DFT results

RPBE gives ReWMoO9 [P2/m] a near-Fermi-level density of states (DOS, window half-width ≈ 0.4 eV) of 0.127 states/eV per atom. GGA-PBE gives cubic Mn₈CN [Fm-3m, cubic] (remark: doubtful) an E_form of -0.1 eV per atom. PBE+D3(BJ) predicts that tetragonal K₂AuInI₆ [P4/mmm, tetragonal] (at 2 GPa) (remark: doubtful) has a near-Fermi-level density of states (DOS, window half-width ≈ 0.2 eV) of 0.106 states/eV per atom. HSE06+D3(BJ) predicts that rhombohedral LaAuO₂ [R-3m, rhombohedral] (at 10 GPa) has a calculated band-gap energy of 3.7 eV. GGA-PBE gives rhombohedral TiVO₃ [R-3, rhombohedral] (+2% (11-20) biaxial strain) a c-axis lattice parameter of 14.34 Å, a theoretical density of 4.614 g/cm^3, a mean nearest-neighbour distance of 1.963 Å, a shortest V–X distance (X in the first shell) of 2.067 Å, a first-shell V bond distance (max.) of 2.102 Å and a strain along the (11-20) plane normal of -1.998 %. GGA-PBEsol predicts that orthorhombic HfMoNbN₃ [Imm2, orthorhombic] (remark: doubtful: the average over energy may be far from the value at the Fermi level itself, and can even change the other way) has a near-Fermi-level density of states (DOS, window half-width ≈ 0.2 eV) of 0.330 states/eV per atom. PBE+D3(BJ) predicts that monoclinic FeNbSe₄ [Cm, monoclinic] (+0.5% (100) biaxial strain) has a first-shell Fe bond distance (max.) of 2.434 Å and a strain along the (100) plane normal of -0.367 %. PBE0 gives cubic perovskite LiNbO₃ a calculated band-gap energy of 3.8 eV. As measured, LiNbO3 (trigonal, R3c) has a band gap of 4.2 eV (single crystal). rSCAN gives 2H Cu₃Al martensite (-2% (001) biaxial strain) a near-Fermi-level density of states (DOS, window half-width ≈ 0.2 eV) of 0.284 states/eV per atom. GGA-PBE gives tetragonal ordered Ge₂.₅Si₀.₅N₄ [I-4, tetragonal] (+1.5% (001) biaxial strain) an average in-plane normal stress (+ tensile, − compressive) of 4.121 GPa. revPBE+D3(BJ) gives hexagonal CaS [P6₃/mmc, hexagonal] (remark: without LO-TO splitting) a highest optical phonon frequency at Γ of 272 cm^-1. Experiment gives CaS (Fm-3m) a highest zone-centre phonon of 229 cm⁻¹ (single crystal, infrared reflection). GW (G0W0 from PBE) gives monoclinic ScGa₂AlO₆ [Cm, monoclinic] (at 10 GPa) a calculated band-gap energy of 5.2 eV.